Computed values

1. Zn2SSe in P3m1, trigonal, neutral Zn vacancy defect (next to 3 S and 1 Se), 36-atom supercell at +3% equibiaxial strain parallel to (0001), pure elements as reservoirs: SevenNet-l3i5 (machine-learned potential) formation energy 3.1 eV
2. SnAuCe in P63mc, hexagonal: PBE lattice constant a 4.800 Å, lattice constant c 7.642 Å; vs experimental value: a = 4.727, c = 7.716 Å (diffraction)
3. alpha-Sn in Fd-3m, (311) surface, 12.0 Å film, hydrogen-capped: SevenNet-0 (machine-learned potential) surface energy relative to the bulk and H2 molecules 0.551 J/m²
4. Ti3Zr2HfH6 in Pm, monoclinic: revPBE density of states within about 0.4 eV of the Fermi level 0.614 states/eV per atom
5. Mn3Ir in P63/mmc, (0001) surface, 6.1 Å film: r²SCAN (remark: doubtful) density of states within about 0.2 eV of the Fermi level 1.659 states/eV per atom
6. PbMg5 in P-62m, hexagonal, (10-10) slab, 4.8 Å thick: PBEsol work function 3.6 eV
7. CuPt-ordered Ga2PAs in R3m, rhombohedral: PBE0@PBE theoretical band gap 2.1 eV; vs experimental value: Ga2PAs (alloy, F-43m): band gap 2.0 eV (300 K)
8. SnZrS2Se2 in Pm, monoclinic: LDA (remark: doubtful: it includes the strain energy of another functional's geometry) formation energy -1.0 eV/atom
9. InBP2 in R3m, (11-20) surface, 5.4 Å film: PBEsol ionization energy 4.3 eV
10. hafnium(IV) silicate (HfSiO4) in Cmmm, orthorhombic, substitutional Ag impurity at the Si site, 1 out of 4: MACE-MPA-0 (machine-learned potential) substitution energy 8.3 eV
11. ZnMg2Si3N6 in Cm, monoclinic: r²SCAN volume 11 Å³/atom
12. Ni2KS2 in I4/mmm, tetragonal, (101) slab, 3.7 Å thick: r²SCAN (remark: doubtful) net magnetic moment 0.2 μB/atom
13. WHfTe8 in P422, tetragonal, (100) slab, 13.0 Å thick: PBEsol density of states within about 0.2 eV of the Fermi level 0.579 states/eV per atom
14. C14 TaCo2 in P63/mmc: PBE density of states within about 0.4 eV of the Fermi level 1.421 states/eV per atom, spin polarisation near the Fermi level -9.50 %, largest spin moment on one atom 0.726 μB
15. silicon(IV) selenide (SiSe2) in C2/c, monoclinic, substitutional Br impurity at the Se site, 1 out of 24: rev-vdW-DF2 lattice constant a 11.17 Å, lattice constant b 5.905 Å, lattice constant c 5.904 Å, mean distance from the doped site to its 2 nearest neighbours 2.519 Å, change in volume per atom -0.407 %
16. ZrTiS2 in P4mm, (110) surface, 4.9 Å film: PBEsol surface energy 0.6 J/m2